First-principles data

monoclinic Bi3SbTe6 in Pm by HSE06@PBE -> computed minimum direct band gap 0.460 eV
cubic Ba2YTaO6 (barium yttrium tantalum oxide) in Fm-3m, at 2.5 GPa by PET-MAD-S 1.6+D3(BJ) (machine-learned potential) -> atomic volume 14.7 Å3/atom
monoclinic TiSiO4 in C2, +1% biaxial strain in the (010) plane by PBEsol (remark: doubtful) -> average electron effective mass 1.98 m_e
orthorhombic intermetallic Ti3Zn in Pmm2, -1.5% biaxial strain in the (001) plane by WC -> atomic volume 15.7 Å3/atom
tetragonal Mn6AuAlC2 (manganese gold aluminum carbide) in P4/mmm by PBE -> density of states within about 0.2 eV of the Fermi energy 0.654 states/eV per atom, DOS spin polarization near EF -9.59 %, largest local magnetic moment (spin contribution) 3.026 μB
rhombohedral BaFe2TiO6 (barium iron titanium oxide) in R3, +2% uniaxial strain along [0001] by PBEsol -> magnetic moment per atom 0.00 μB per atom
tetragonal AlIn2NAs2 in I-4m2 by PBEsol -> computed bandgap energy 0.00 eV
trigonal GeSc4Te7 in P-3m1, -1.6% biaxial strain in the (0001) plane by LAK -> average electron effective mass 0.61 m_e
CuAu-ordered GaInSb2, +2% biaxial strain in the (001) plane by r2SCAN -> computed bandgap energy 0.00 eV; vs expt.: unstrained Ga0.5In0.5Sb (alloy, F-43m): band gap 0.43 eV
orthorhombic intermetallic RhAg in Cmmm by PBEsol -> volumetric mass density 11.57 g/cm³, average nearest-neighbour interatomic distance 2.695 Å, lattice parameter a 2.763 Å, b lattice parameter 4.628 Å, cell parameter along the c axis 4.730 Å, mean distance between the rhodium site and the 14 closest atoms 2.893 Å
tetragonal BaSrZr2O6 (barium strontium zirconium oxide) in P4/mmm, +2.4% biaxial strain in the (001) plane by PBEsol -> average in-plane stress (tensile positive) 7.867 GPa
monoclinic Ta4Nb2N3 (tantalum niobium nitride) in Cm, +2% biaxial strain in the (001) plane by PBEsol -> atomic volume 13.4 Å3/atom
AlSc4N5 in I4/m by PBEsol -> volumetric mass density 4.301 g/cm³, average nearest-neighbour interatomic distance 2.155 Å, lattice parameter a 6.947 Å, cell parameter along the c axis 4.429 Å, mean distance between the aluminum site and the 6 closest atoms 2.157 Å
cubic intermetallic CoAl in P213, +3.6% biaxial strain in the (111) plane, other dimensions held by PET-OMat-S (machine-learned potential) -> ΔE vs. the undeformed cell 31.61 meV atom⁻¹, average in-plane stress (tensile positive) 10.62 GPa
rhombohedral CuSbTe2 in R-3m by SevenNet-0 (machine-learned potential) -> atomic volume 26.0 Å3/atom
vacancy-ordered double perovskite Cs2TeCl6, +2% biaxial strain in the (001) plane by PBEsol (remark: without LO-TO splitting) -> highest optical phonon frequency at Γ 277 cm⁻¹; vs expt.: unstrained Cs2TeCl6 (Fm-3m): highest zone-centre phonon 289 cm⁻¹ (single crystal, Raman)
orthorhombic Ni2OSBr2 in Pmm2, at 4.5 GPa by rev-vdW-DF2 -> distance from bromine to the furthest atom in its first coordination sphere 2.387 Å, change in cell volume -9.381 %
tetragonal Ba2TaSnO6 (barium tantalum tin oxide) in P4/mmm, +3.6% biaxial strain in the (001) plane, other dimensions held by PBEsol (remark: doubtful) -> ΔE vs. the undeformed cell 39.23 meV atom⁻¹
hexagonal B2NAs in P-6m2, on the lattice of B2NP by HSE06 -> computed bandgap energy 0.00 eV
orthorhombic NaLaSi4 (sodium lanthanum silicide) in Pmmm by PBEsol -> volumetric mass density 3.652 g/cm³, average nearest-neighbour interatomic distance 2.608 Å, lattice parameter a 4.123 Å, b lattice parameter 4.392 Å, cell parameter along the c axis 6.885 Å, mean distance between the sodium site and the 16 closest atoms 3.410 Å
NiSi2 in I4/mmm by AM05 -> DOS at EF 0.573 states/eV per atom, average Fermi velocity 6.329 10⁵ m/s, polycrystalline shear modulus in the Voigt-Reuss-Hill approximation 20.70 GPa, Young's modulus (Voigt–Reuss–Hill average) 59.46 GPa, relative energy (fluorite-type polymorph taken as zero) 354.0 meV atom⁻¹, VRH Poisson's ratio 0.436
Na2GeO3 in Cmc21 by PBEsol -> formation energy per atom -1.85 eV per atom
rhombohedral intermetallic NiFe in R-3m by LDA -> formation energy per atom 0.01 eV per atom
rhombohedral ZrSiGe2 in R3m by PET-MAD-S 1.6 (machine-learned potential) -> formation energy per atom 0.25 eV per atom
rhombohedral intermetallic RuCoNi2Al4 in R-3m, +0.8% biaxial strain in the (0001) plane by PBE -> lattice parameter a 4.154 Å, cell parameter along the c axis 20.17 Å, volumetric mass density 6.368 g/cm³, average nearest-neighbour interatomic distance 2.490 Å, minimum distance from Ru to its nearest neighbors 2.555 Å, distance from ruthenium to the furthest atom in its first coordination sphere 2.560 Å
Ti2CN in P4/mmm by PBEsol -> atomic volume 9.6 Å3/atom
Fe5Co4Pd in P4/mmm by r2SCAN -> magnetic moment per atom 2.27 μB per atom
TiAl2 in Cmmm, +0.75% uniaxial strain along [001] by PBE (remark: without LO-TO splitting) -> highest optical phonon frequency at Γ 345 cm⁻¹
ZrHf3S8 (zirconium hafnium sulfide), two-dimensional structure by PBEsol -> computed minimum direct band gap 1.166 eV
trigonal SnGe4Si in P3m1, -2.25% biaxial strain in the (11-20) plane, other dimensions held by GFN1-xTB (tight binding) -> lowest optical phonon frequency at Γ (imaginary shown as negative) 26.77 cm⁻¹
monoclinic Ca2Bi2O5 (calcium bismuth oxide) in P21/c by PBE -> hole conductivity effective mass (directional harmonic mean) 0.947 m_e
LaTaO4 in Cmc21, -3.6% biaxial strain in the (001) plane, other dimensions held by PBE (remark: doubtful) -> hole conductivity effective mass (directional harmonic mean) 1.401 m_e